DFT results

[r2SCAN] Mo5Er in P4/mmm: density of states within about 0.2 eV of the Fermi level = 1.151 states/eV per atom, spin polarisation near the Fermi level = -36.19 %, largest spin moment on one atom = 2.851 μB
[r2SCAN+SOC] AgPdZr4 in Cmmm: density of states within about 0.2 eV of the Fermi level = 0.497 states/eV per atom
[HSE06] Cu2Nb in I4/mmm: density of states within about 0.2 eV of the Fermi level = 0.655 states/eV per atom, mean Fermi velocity = 5.762 10⁵ m/s, shear modulus (Hill average) = 49.49 GPa, Young's modulus (Hill average) = 133.6 GPa, elastic constant C11 = 210.8 GPa, elastic constant C12 = 119.5 GPa
[PBEsol] SrAlF6 in Fm-3m, +3.6% biaxial strain in the (001) plane: volume = 20 Å³/atom
[PBEsol] ordered CaMgSi0.5Ge0.5 in Pmc2_1: volume = 23 Å³/atom
[mBEEF] CdGa2O4 (cadmium gallium oxide) in P-42m (remark: doubtful): hole mass (harmonic mean over directions) = 0.952 m_e
[HSE06] Sn4Ni in Fmmm: density of states within about 0.4 eV of the Fermi level = 0.386 states/eV per atom
[HISS] OsRb2O2F4 in C2/m, +0.75% shear, axes [010] and [100]: theoretical smallest direct gap = 4.197 eV
[HSE06] AlCoBa2 in R3m: energy of formation = 0.2 eV/atom
[HSEsol] PdBi2 in C2/m: theoretical band gap = 0.0 eV; vs observed: PdBi2 (I4/mmm): band gap = 0 eV (a metal, no gap)
[LAK] Mo3V3Ge2 in R32: theoretical band gap = 0.0 eV
[r2SCAN] AuBa2 in R-3m, fixed Ba2Pt cell: resistivity from phonons at 300 K (in the basal plane) = 78.37 μΩ cm, resistivity from phonons at 300 K (along c) = 46.31 μΩ cm, electron-phonon coupling constant λ = 0.488, electrons' mean free path at 300 K = 3.817 nm
[RPA@PBEsol] Mn3Ge in Fm-3m (remark: doubtful: it includes the strain energy of another functional's geometry): energy of formation = -0.1 eV/atom
[HSE06] TlYSe2 in P6_3/mmc, biaxial ε_∥ = +2%, (0001) plane: theoretical band gap = 1.8 eV
[PET-MAD-S 1.6+D3(BJ) (machine-learned potential)] ordered Rb3AuI0.5Br1.5 in C2: shear modulus (Hill average) = 6.74 GPa, Young's modulus (Hill average) = 17.20 GPa, Poisson's ratio (Hill average) = 0.275, longitudinal speed of sound in a polycrystal = 2.271 km/s, transverse speed of sound in a polycrystal = 1.264 km/s, elastic Debye temperature = 120.8 K
[WC] Ga3MgBa in I-4m2: density of states within about 0.2 eV of the Fermi level = 0.364 states/eV per atom
[BEEF-vdW] Heusler AlCo2Nb: volume = 13 Å³/atom
[HISS] RhCsF6 in R-3: volume = 19 Å³/atom
[PBEsol] ordered AlP0.25As0.25Sb0.5 in I-42m: mean electron mass = 0.17 m_e
[r2SCAN] KScIn2Br6 in R3 (remark: doubtful: two programs disagree under PBEsol): lattice constant c = 19.26 Å
[MACE-MPA-0 (machine-learned potential)] ZrZn2Sb in I-4m2: lowest optical phonon at the zone centre (negative if imaginary) = 89.77 cm⁻¹
[PBEsol] Zr2RuHg in P4/mmm: elastic Debye temperature = 255.9 K
[r2SCAN] RuIrGe2 in Pmc21: lattice constant a = 3.080 Å, lattice constant b = 6.561 Å, lattice constant c = 5.894 Å, density = 12.23 g/cm³, mean distance to the nearest neighbour = 2.484 Å
[SG4] Be2MgSeS2 in Cc, ε_[001] = -2.4%, uniaxial (remark: without LO-TO splitting): top optical phonon = 574 cm-1
[HSE06] TiNb7 in P4/mmm (remark: without LO-TO splitting): top optical phonon = 222 cm-1
[PBEsol] MoTiSi4C6 in Pmm2: volume = 11 Å³/atom
[PET-OMat-S (machine-learned potential)] AlZnMg2 in P6_3/mmc: energy of formation = 0.0 eV/atom
[PBEsol] HfScC2 in P6_3/mmc: volume = 12 Å³/atom
[LDA] BaAl2S4 (barium aluminum sulfide) in Ama2: mean electron mass = 1.00 m_e
[CHGNet 0.3.0 (machine-learned potential)] MoYO3 in Pnma, ε_[001] = +1.2%, uniaxial (remark: not the ground state): energy relative to the unstrained cell = 0.504 meV/atom, uniaxial stress, positive in tension = 1.017 GPa
[WC] Ga2MnBaGe in P4/mmm, biaxial ε_∥ = +2.4%, (100) plane: volume = 22 Å³/atom
[rVV10] VSnS3Se in P3m1: largest spin moment on one atom = 1.210 μB